Computed values

## CaV3O7 (Pnma)
r2SCAN+U results
volume: 13.0 Å³ per atom
experiment: volume 12.98 Å³/atom (162 K, diffraction)

## TiSb2 (I4/mcm)
DFT-r2SCAN results
volume: 21.7 Å³ per atom
experiment: volume 21.42 Å³/atom (293 K, diffraction)

## ThIr3B2 (#191)
DFT-r2SCAN results
volume: 13.9 Å³ per atom
experiment: volume 13.84 Å³/atom (diffraction)

## HfTiZnN (#63)
DFT-r2SCAN results
volume: 13.6 Å³ per atom

## Sb (#229)
r2SCAN+rVV10 results
volume: 26.5 Å³ per atom
experiment: Sb (R-3m): volume 29.99 Å³/atom (78 K, diffraction)

## PtGaGe (F-43m)
DFT-r2SCAN results
volume: 17.7 Å³ per atom

## TiVN2 (#166)
DFT-PBEsol results
volume: 8.8 Å³ per atom

## LiSn3Se4 (I4/mmm)
r2SCAN+rVV10 results
volume: 24.5 Å³ per atom

## LiSn4Se8 (#216)
r2SCAN+rVV10 results
volume: 25.7 Å³ per atom

## Mg3WO6 (P21/c)
DFT-r2SCAN results
volume: 10.2 Å³ per atom

## V2Te2O9 (#43)
DFT-HSE06 results
volume: 13.7 Å³ per atom
experiment: volume 13.21 Å³/atom (diffraction)

## BaTa7O9 (#123)
DFT-r2SCAN results
volume: 12.8 Å³ per atom

## CrAl3 (#139)
DFT-r2SCAN results
volume: 14.7 Å³ per atom

## Ca2V2O7 (#2)
r2SCAN+rVV10 results
volume: 12.9 Å³ per atom

## Sc5Pt2Sb (#140)
DFT-r2SCAN results
volume: 21.1 Å³ per atom

## LiCuGe (#187)
DFT-r2SCAN results
volume: 14.2 Å³ per atom

## AgCdAlTe3 (#8)
r2SCAN+rVV10 results
volume: 31.7 Å³ per atom

## SrIn2As2 (#194)
DFT-HSE06 results
volume: 28.5 Å³ per atom

## Cs3Ni2F7 (I4/mmm)
r2SCAN+U results
volume: 16.9 Å³ per atom

## Ba2NbO4 (#139)
DFT-PBEsol results
volume: 15.7 Å³ per atom

## Nd2GeI2 (P-3m1)
HSE06+D3 results
volume: 33.6 Å³ per atom

## PtTh3Te2 (#123)
r2SCAN+rVV10 results
volume: 26.9 Å³ per atom

## La2AlTe (#63)
r2SCAN+rVV10 results
volume: 32.1 Å³ per atom

## ZnGaON (Pmc21)
DFT-r2SCAN results
volume: 11.7 Å³ per atom